DFT results

1. orthorhombic GaAl2P2As in Imm2, no. 44, (0 1 0) slab, 5.9 Å film: LDA ionization potential 5.63 eV
2. RbO3Br in R3m, (11-20) surface, 9.2 Å film: MACE-MPA-0 (machine-learned potential) surface formation energy 0.17 J m-2
3. trigonal Cd3SSeTe in P3m1, no. 156, (11-20) slab, 6.6 Å film: PBEsol+D3(BJ) electron affinity 4.18 eV
4. rhombohedral lead cadmium telluride (PbCdTe2) in R3m, no. 160, two-dimensional crystal, 1 layer: vdW-DF-cx (remark: doubtful) ionization potential 5.58 eV
5. FeSeS in Pmn21, (100) surface, 6.9 Å film: PBE (remark: doubtful) ionization potential 4.53 eV
6. trigonal ordered HgSe0.5Te0.5 in P3m1, no. 156, (11-20) slab, 6.6 Å film: PBEsol electron affinity 4.19 eV
7. tetragonal ordered Hf0.25Ti0.25Zr0.5O2 in P-42m, no. 111: MACE-MPA-0 (machine-learned potential) V/N 11.2 Å3/atom
8. MoB4 in Immm: PBEsol lattice parameter along the a axis 2.939 angstrom, length of lattice vector b 4.950 angstrom, c-axis length 5.755 angstrom, crystal density 5.522 g/cm³, average nearest-neighbour interatomic distance 1.859 angstrom, minimum interatomic distance 1.774 angstrom; vs measured: MoB4 (hexagonal): density 6.18 g/cm³ (theoretical density from lattice)
9. tetragonal Fe2TeO6 in P4_2/mnm, no. 136: AM05 (remark: not the ground state) mean density of states in a window of roughly ±0.4 eV centred on EF 0.593 states/eV per atom, spin polarization near the Fermi level -46.79 %, maximum atom-resolved spin moment 2.703 Bohr magnetons; vs measured: ordered moment 4.19 μB (powder, for Fe, 4.2 K, neutron diffraction)
10. rhombohedral GeSe in R3m: LDA (VWN) computed band gap 0.43 eV; vs measured: GeSe (Pnma): band gap 1.08 eV (indirect)
11. orthorhombic titanium tantalum silicide (TiTa2Si6) in C222, no. 21, (0 0 1) slab, 19.7 Å film: vdW-DF2 computed band gap 0.00 eV
12. BaTiO3 in Pm, neutral Ti-on-Ba antisite, 30-atom cell: RPBE (remark: doubtful: the moment doesn't fit the electron count, so bands are partly filled on this k-mesh) computed widest gap in the density of states around EF 2.389 eV, computed electronic gap between occupied and empty levels 0.000 eV; vs measured: BaTiO3 (perovskite): band gap 3.2 eV (approximate, undoped)